Simulation summary

Formula; Symmetry; Case; Functional; Result; measured
MgS; #216; -; evGW0; computed band gap 5.82 eV; -
La2ZnO4; I4/mmm; -; DFT-HSE06; "computed least direct gap 4.33 eV; density 7.02 g/cm³; energy above competing phases 115 meV/atom"; -
KNa(NO₂)₂; #12; -; DFT-r2SCAN; formation energy -0.96 eV per atom; -
Nb₂NS₂; #164; -; optB86b-vdW; formation energy -1.19 eV per atom; -
LaCuOSe; #129; -; DFT-r2SCAN; electron effective mass 0.61 electron masses; -
Sr2HgS3; C2/m; -; DFT-HSE06; computed band gap 3.27 eV; -
KSrP; #189; -; DFT-r2SCAN; static permittivity behind the polarons 12.4; -
MgBe₂N₂; #164; -; PBEsol, harmonic; "lowest optical phonon at Γ (negative if imaginary) by PBEsol 323 cm⁻¹; highest phonon at Γ without the LO shift by PBEsol 794 cm⁻¹; lowest phonon among the waves that double the cell (negative if imaginary) by PBEsol 211 cm⁻¹; most imaginary phonon (negative, or 0 if there is none) by PBEsol 0 cm⁻¹; top of the phonon spectrum by PBEsol 950 cm⁻¹; mean phonon frequency by PBEsol 553 cm⁻¹"; -
Sn₆SiO₈; #216; -; r²SCAN+rVV10; formation energy -1.72 eV per atom; -
Ba₂BiSnO₆; #225; -; r²SCAN, from the optical spectrum; plasma energy of the free electrons 2.89 eV; -
Ni₂ZrSi; #194; -; DFT-r2SCAN; "density 7.16 g/cm³; energy above competing phases 44 meV/atom; cohesive energy 5.68 eV/atom; states at Fermi level 0.63 per eV per atom"; -
ordered Cs₀.₅Rb₀.₅S₄; #5; -; DFT-r2SCAN; magnetic moment 0.00 μB per atom; -
Li2CdGeO4; Pmn21; -; DFT-r2SCAN; "electronic permittivity 3.29; lowest optical vibration at Γ 72 cm⁻¹; highest vibration at Γ, with the longitudinal shift 801 cm⁻¹; mean frequency of the polar vibrations 256 cm⁻¹"; -
ZnSe6; C2; -; r²SCAN+rVV10; volume 25.7 Å³ per atom; -
gamma-CuTi-type TiAg; -; -; DFT-r2SCAN; phonon-limited resistivity at 300 K along the best direction 8.84 μΩ cm; -
SiBr₂Cl₄; #5; -; r²SCAN+rVV10; formation energy -1.02 eV per atom; -
Li₄Ba₃Bi₄; #71; -; PBEsol with the coupling to phonons; Sommerfeld coefficient γ 6.01 mJ/(mol K²); -
LiSnCl₃; #161; -; r²SCAN+rVV10; "density 3.17 g/cm³; cohesive energy 3.37 eV/atom"; -
CsAgS; #63; -; r²SCAN+rVV10; "density 4.71 g/cm³; energy above competing phases -18 meV/atom; cohesive energy 3.15 eV/atom"; -
CaTi2N3; Pmmn; -; DFT-r2SCAN; formation energy -1.63 eV per atom; -
CaSnO₃; #161; -; DFT-r2SCAN; "density-of-states mass of the electrons 0.40 mₑ; electron mass in the lightest direction 0.35 mₑ; electron mass in the heaviest direction 0.44 mₑ; electrons' distance to the next band at their edge 3.43 eV; density-of-states mass of the holes 5.18 mₑ; hole mass in the lightest direction 2.22 mₑ"; -
CaO; #194; temperature: 300, bands: hse06, carriers: holes, doping: 19; perturbation theory (r²SCAN); electronic permittivity, as AMSET was given it 3.5; -
ScZnSn; #194; -; phonons alone in r²SCAN, at 300 K; mean free path of electrons at 300 K in r2SCAN 18.4 nm; -
Hg2Nb4O5; P4/mmm; -; DFT-r2SCAN; "logarithmic mean energy of the phonons that couple in r2SCAN 9.9 meV; London penetration depth without defects in r2SCAN 77 nm; coherence length without defects in r2SCAN 164 nm; spread of the superconducting gap over the Fermi surface in r2SCAN 85 %; product of λ and the phonons' mean square energy 517 meV²"; -
SiS₂; #140; -; r²SCAN+D3; volume 26.1 Å³ per atom; SiS2 (I-42d): volume = 21.34 Å³/atom (diffraction)
ReO3; P6322; -; DFT-r2SCAN; "density 8.61 g/cm³; energy above competing phases 80 meV/atom; cohesive energy 5.70 eV/atom; states at Fermi level 0.19 per eV per atom"; ReO3 (Pm-3m): density = 7.43 g/cm³
Sn₂OBr₂; #12; -; r²SCAN+rVV10; "density 4.66 g/cm³; energy above competing phases 51 meV/atom; cohesive energy 3.58 eV/atom"; -
RbLi₂P; #59; -; DFT (LDA); "depth of absorption at 30.4 nm by TDDFT 84.5 nm; depth of absorption at 58.4 nm by TDDFT 20.0 nm; reflectance at 30.4 nm by TDDFT 0.20 %; reflectance at 58.4 nm by TDDFT 1.8 %; depth of absorption at 30.4 nm over that at 58.4 nm 4.2"; -
NaSrHg2Pb2; P-6m2; -; DFT-PBEsol; "phonon-limited resistivity at 300 K along the best direction 29.87 μΩ cm; ratio of the highest to the lowest resistivity by direction 1.72; phonon-limited resistivity at 77 K by Ziman's formula 9.74 μΩ cm; rise of the phonon-limited resistivity with temperature at 300 K 0.34 % per K; Drude lifetime of the electrons at 300 K 6.9 fs; plasma energy in PBEsol 4.14 eV"; -
Ba₂HgWO₆; #87; -; a calculation of effective masses (r²SCAN on HSE06's structure, without spin-orbit coupling); "hole mass in the lightest direction 0.63 mₑ; hole mass in the heaviest direction 3.00 mₑ; holes' distance to the next band at their edge 0.08 eV; electrons' least distance to the next band, among the states near their edge 0.92 eV; holes' least distance to the next band, among the states near their edge 0.02 eV"; -
CaMgCd₂; #225; -; DFT-PBEsol; "phonon-limited resistivity at 300 K along the best direction 14.82 μΩ cm; ratio of the highest to the lowest resistivity by direction 1.00; phonon-limited resistivity at 77 K by Ziman's formula 3.06 μΩ cm; rise of the phonon-limited resistivity with temperature at 300 K 0.35 % per K; Drude lifetime of the electrons at 300 K 8.8 fs; plasma energy in PBEsol 6.12 eV"; -
Ti₃Mo₂Si₃C; #20; -; DFT-r2SCAN; "density 5.93 g/cm³; energy above competing phases 44 meV/atom; cohesive energy 5.93 eV/atom; states at Fermi level 0.59 per eV per atom"; -